Calculated properties

PBE0 predicts that SiGe$_7$ in P3m1 ([0001] axis strained uniaxially by -4.5%) (remark: doubtful: the step to a band edge, which was taken from another method's bands, may not hold here) has a calculated bandgap energy of 0.39 eV.

PBE0@PBE predicts that AlInO$_3$ in Cm (biaxially strained by -3% in the (001) plane) has a calculated bandgap energy of 4.16 eV.

PBE predicts that Sr2RuSnO6 in I4/m (-1% biaxial strain in the (100) plane) (remark: not the ground state) has a calculated bandgap energy of 0.00 eV.

LDA predicts that YNaSi$_2$O$_6$ in P4/mmm has a calculated bandgap energy of 3.76 eV.

rSCAN predicts that tetragonal perovskite barium titanium oxide (biaxially strained by -3.6% in the (001) plane) has a calculated bandgap energy of 2.26 eV. Experiment gives unstrained BaTiO3 (tetragonal, P4mm) a band gap of 3.2 eV.

PBEsol gives GaFe$_3$B in Pm$\bar{3}$m (FM spin arrangement) a calculated bandgap energy of 0.00 eV.

r2SCAN predicts that M'-yttrium tantalate (biaxially strained by +2.4% in the (010) plane) has a calculated bandgap energy of 4.47 eV. As measured, YTaO4 (P2/c) has an optical gap of 5.1 eV (at an unstated temperature, from absorption and luminescence, on a powder).

LDA (VWN) predicts that ZnHgS$_2$ in P3m1 ([11$\bar{2}$0] axis strained uniaxially by +1.5%) has a calculated bandgap energy of 0.24 eV.

PBEsol predicts that CdPb$_2$I$_6$ in P3m1 has a calculated bandgap energy of 1.90 eV.

revTPSS predicts that NbTa$_2$Si$_6$ in C222 has a calculated bandgap energy of 0.00 eV.

PBEsol gives GeSi$_2$O$_6$ in C2 a calculated bandgap energy of 4.68 eV.

PBEsol predicts that ZnCdSi2O6 in Cm has a calculated bandgap energy of 1.39 eV.

r2SCAN gives NiCd$_2$H$_4$ in Cmmm (at the lattice parameters of Mg$_2$NiH$_4$) a calculated bandgap energy of 0.00 eV.

PBE+D3 gives SnGe in R3m (biaxially strained by -0.8% in the (0001) plane) a calculated bandgap energy of 0.00 eV.

PBE+D3(BJ) gives WSSe in Cm a calculated bandgap energy of 0.83 eV. As measured, WSSe (P3m1) has an optical gap of 1.89 eV (film, 1 layer, 4 K, reflectance contrast and photoluminescence).

LDA gives NbScSe$_4$ in P$\bar{6}$m2 (biaxially strained by -1.2% in the (0001) plane) a calculated bandgap energy of 0.00 eV.